First-principles data

CuAg (Pm-3m) was studied in AM05, where its heat of formation equals 0.11 eV/atom.

Mo2IrCo (P3m1) (+1% biaxial strain in the (0001) plane) was studied in DFT-PBEsol, where its lattice parameter a equals 2.737 Å, its cell parameter along the c axis equals 8.663 Å, its density equals 13.09 g/cm^3, its ⟨d<sub>NN</sub>⟩ equals 2.587 Å, its minimum distance from Ir to its nearest neighbors equals 2.607 Å and its largest Ir–ligand distance in the first coordination shell equals 2.737 Å.

α′-Ag3In (Pm-3m) was studied in DFT-PBE, where its mean Fermi velocity ⟨v<sub>F</sub>⟩ equals 11.82 10⁵ m/s, its polycrystalline shear modulus in the Voigt-Reuss-Hill approximation equals 20.57 GPa, its E<sub>VRH</sub> equals 56.77 GPa, its stiffness matrix element C11 equals 91.14 GPa, its stiffness matrix element C12 equals 72.61 GPa and its stiffness matrix element C44 equals 34.80 GPa. In the lab, Ag3In (alloy, P63/mmc) shows a Young's modulus of 82.3 GPa (303 K, nanoindentation).

Within HSE06@PBE, rhombohedral CsLaS<sub>2</sub> (R-3m, no. 166) is found to have a computed electronic band gap of 3.42 eV.

monoclinic ZnSn<sub>2</sub>GeO<sub>4</sub> (Cm, no. 8) (-1.2% (100) biaxial strain) was studied in DFT-PBE, where its strain energy E<sub>s</sub> equals 2.253 meV/atom and its average in-plane stress (tensile positive) equals -1.569 GPa.

hexagonal LiHg<sub>3</sub> (P6<sub>3</sub>/mmc, no. 194) (+2.4% (0001) biaxial strain) was studied in WC, where its computed electronic band gap equals 0.00 eV. As measured, unstrained LiHg3 (DO_19, P63/mmc) has a band gap of 0 eV (a metal, no gap).

monoclinic WMn<sub>3</sub>Co<sub>4</sub>P<sub>4</sub> (Pm, no. 6) (+2.25% biaxial (100) strain at constant perpendicular cell length) was studied in SevenNet-0 (machine-learned potential), where its strain energy E<sub>s</sub> equals 12.89 meV/atom and its average in-plane stress (tensile positive) equals 7.714 GPa.

SrMgS2 (P4/mmm) was studied in DFT-PBEsol, where its m<sub>h</sub>* (harmonic average over directions) equals 0.429 m0, its polycrystalline shear modulus in the Voigt-Reuss-Hill approximation equals 38.78 GPa, its E<sub>VRH</sub> equals 96.01 GPa, its stiffness matrix element C11 equals 110.3 GPa and its stiffness matrix element C12 equals 47.90 GPa.

monoclinic ordered Sn<sub>0.4375</sub>Ge<sub>0.1875</sub>Si<sub>0.375</sub> (Pm, no. 6) was studied in DFT (r2SCAN), where its average DOS within approximately ±0.4 eV of the Fermi level equals 0.129 states/eV per atom.

Within DFT-PBEsol, NiAs-type molybdenum mononitride (P6<sub>3</sub>/mmc, no. 194) (uniaxially strained by +2% along [11-20]) is found to have a cell parameter along the c axis of 5.615 Å, a density of 9.224 g/cm^3, a ⟨d<sub>NN</sub>⟩ of 2.161 Å, a minimum distance from N to its nearest neighbors of 2.161 Å, a largest N–ligand distance in the first coordination shell of 2.166 Å and an average transverse strain of -0.485 %. Experiment gives unstrained MoN (hexagonal) a density of 9.18 g/cm³ (theoretical (full) density).

monoclinic ZrNbNi<sub>2</sub> (Pm, no. 6) was studied in DFT-PBEsol, where its atomic volume equals 15.1 Å³/atom.

Within DFT-PBE, trigonal Hf<sub>4</sub>Mo<sub>2</sub>BN (P-3m1, no. 164) is found to have an atomic volume of 16.1 Å³/atom.

hexagonal gallium mononitride (P-6m2, no. 187) was studied in PET-OMat-S (machine-learned potential), where its energy relative to wurtzite equals 906.0 meV/atom.

monoclinic Hg<sub>4</sub>Te<sub>2</sub>SeS (Cm, no. 8) was studied in DFT-PBEsol, where its atomic volume equals 33.8 Å³/atom.

Within DFT-PBE, cubic GaMn (Pm-3m, no. 221) (remark: not the ground state; doubtful: it includes the strain energy of another functional's geometry) is found to have a heat of formation of 0.05 eV/atom.

hexagonal In<sub>2</sub>CO (P-6m2, no. 187) was studied in SevenNet-l3i5 (machine-learned potential), where its K<sub>0</sub> equals 112 GPa.